DFT results

CoMgO8P2Sr [P-1, No. 2] by r²SCAN+U -> compression modulus 81 GPa
C4SiTi6 [P63/mmc, No. 194] by DFT-r2SCAN -> density of states at the Fermi level 0.335 per eV per atom
neodymium vanadium germanide (NdVGe3) [P63/mmc, No. 194] by DFT-r2SCAN (remark: 4f moments left out) -> net spin moment 0.00 Bohr magnetons per atom
ZnV2O6 [Pbcn] by DFT-r2SCAN -> cell volume per atom 10.0 Å^3/atom; vs experimental value: ZnV2O6 (C2): volume 11.07 Å³/atom (diffraction)